DFT results

Compound & Space group & Case & Theory & Remark & Result & measured \\
\hline
ordered Ba3Mo0.5W1.5O9 & R3 & - & MACE-MPA-0 (machine-learned potential) & - & volume per atom 15.6 A^3/atom & - \\
BiCs3CuRb2Sb & R3m & at p = 2 GPa & PBE0 & - & theoretical minimum vertical band gap 2.685 eV & - \\
C2HfNb3P2 & P3m1 & - & r²SCAN+rVV10+SOC & - & volume per atom 13.9 A^3/atom & - \\
GeS10Sb6 & R-3m & +3% equibiaxial strain in (0001), other strain components zero & r²SCAN+rVV10 & - & mean distance to the closest neighbouring atom 2.725 angstrom; minimum first-shell coordination distance d_min of Ge 2.749 angstrom; distance from Ge to its farthest first-shell neighbor 2.749 angstrom & - \\
AgRh5 & Cmmm & - & AM05 & doubtful: it includes the strain energy of another functional's geometry & ΔH_f 0.20 eV atom⁻¹ & - \\
CaO4Ti2 & Cmcm & (001) in-plane biaxial strain of +1% & DFT-PBEsol & - & N(E) within ~0.4 eV of E_F 0.429 states/eV per atom; strain energy E_s 2.175 meV atom⁻¹; average in-plane stress (σ_xx + σ_yy)/2 (tensile > 0) 3.433 GPa & - \\
Cd2MgTe6Zn3 & Pmm2 & - & DFT (LDA) & doubtful: it includes the strain energy of another functional's geometry & ΔH_f -0.41 eV atom⁻¹ & - \\
BrCl5Cs2Si & I4mm & - & DFT-PBEsol & without LO-TO splitting & highest optical phonon frequency at Γ 412 1/cm & - \\
Fe5Hg & Cmmm & - & DFT-r2SCAN & doubtful: it includes the strain energy of another functional's geometry & ΔH_f 0.24 eV atom⁻¹ & - \\
PbS5Zn4 & I-4m2 & - & DFT-r2SCAN & - & ΔH_f -0.82 eV atom⁻¹ & - \\
Gd2Mo2O7 & C2/m & - & DFT-r2SCAN & doubtful: it includes the strain energy of another functional's geometry & ΔH_f -2.69 eV atom⁻¹ & - \\
FeSi-type RuSi & P2_13 & uniaxial strain ∥ [110]: +2.4% & DFT (LDA) & doubtful: the gap is so narrow that the bands may be crossed or inverted & theoretical VBM–CBM gap 0.11 eV & unstrained RuSi (P213): band gap = 0.31 eV (activated resistivity) \\
Al3NP2 & P3m1 & - & DFT-PBEsol & - & softest optical mode frequency at q = 0 (negative if unstable) 86.39 1/cm & - \\
AcAgO6Te & P312 & - & DFT-r2SCAN & - & crystal density 6.857 g/cm^3; mean distance to the closest neighbouring atom 2.022 angstrom; unit-cell parameter a 5.435 angstrom; lattice parameter c 5.288 angstrom; ⟨d_NN⟩ (Ag site, 6-fold coordination) 2.176 angstrom & - \\
Fe2Ni3Pd4 & C2/m & - & DFT-PBEsol & - & ⟨d_NN⟩ (Ni site, 12-fold coordination) 2.608 angstrom & - \\
Hf3Co2NiSi3 & P3m1 & - & MACE-MPA-0 (machine-learned potential) & without LO-TO splitting & highest optical phonon frequency at Γ 308 1/cm & - \\
AuCu3In5Sn3 & Cm & - & HSE03 & - & theoretical VBM–CBM gap 0.00 eV & - \\
Ga2Rh2Sn & P-3m1 & - & DFT-PBEsol & - & ΔH_f -0.47 eV atom⁻¹ & - \\
FeRh4Zr & F-43m & - & GAM & - & volume per atom 16.1 A^3/atom & - \\
AlLiSe2 & Aem2 & - & WC & doubtful & direction-averaged hole mass m_h (harmonic mean) 1.048 m_e & - \\
CdCu2I4 & I-42m & - & DFT-HSE06 & - & single-crystal elastic constant C33 23.13 GPa; single-crystal elastic constant C44 11.58 GPa; ν_VRH 0.273; polycrystalline longitudinal sound velocity 2.353 km/s; speed of sound (shear waves, polycrystal) 1.315 km/s; Θ_D (elastic) 134.1 K & - \\
ordered Mo0.5W0.5Ge2 & F222 & - & DFT (LDA) & - & theoretical VBM–CBM gap 0.00 eV & - \\
CrH6Li3 & C2/m & - & DFT-PBEsol & doubtful & direction-averaged hole mass m_h (harmonic mean) 5.322 m_e & - \\
Mo3Ti4 & Cm & at p = 15 GPa & MVS & - & theoretical VBM–CBM gap 0.00 eV & - \\
MgTiIrGa & F-43m & - & r²SCAN0 & - & theoretical minimum vertical band gap 2.573 eV & - \\
Al4Co2Pt & R-3m & ordering with R-3m symmetry, 50% of pairs unlike & DFT-PBEsol & - & N(E) within ~0.4 eV of E_F 0.470 states/eV per atom; energy per atom referenced to the R-3m-ordered phase with 100% unlike pairs -42.45 meV atom⁻¹ & - \\
Co2GaPtSc4 & R-3m & - & DFT-PBEsol & - & theoretical VBM–CBM gap 0.00 eV & - \\
Pt2GeSn & Fdd2 & - & PET-OMat-S (machine-learned potential) & - & volume per atom 19.1 A^3/atom & - \\
CaRh3Sn2 & P6/mmm & - & PBEsol+DMFT & - & theoretical VBM–CBM gap 0.00 eV & - \\
SrLu2HfO6 & R-3 & - & DD-RSH-CAM & - & theoretical minimum vertical band gap 7.084 eV & - \\
B2Ir3U & P6/mmm & uniaxial strain ∥ [0001]: +1.5% & DFT-PBEsol & - & unit-cell parameter a 5.363 angstrom; lattice parameter c 3.190 angstrom; crystal density 17.48 g/cm^3; mean distance to the closest neighbouring atom 2.368 angstrom; minimum first-shell coordination distance d_min of U 3.096 angstrom; distance from U to its farthest first-shell neighbor 3.190 angstrom & unstrained B2Ir3U (CeCo3B2 type, P6/mmm): a = 5.369, c = 3.181 Å \\
Ge3Mg2O6Zn & Pm & at the lattice parameters of Mg2Sn3ZnO6 & r²SCAN+rVV10 & - & energy at which optical absorption first reaches 10 per micrometre 2.741 eV; reflectivity at 589 nm 16.38 %; refractive index at a wavelength of 589 nm 2.354; k at 589 nm 0.107; refractive index at a wavelength of 193 nm 1.907; k at 193 nm 1.126 & - \\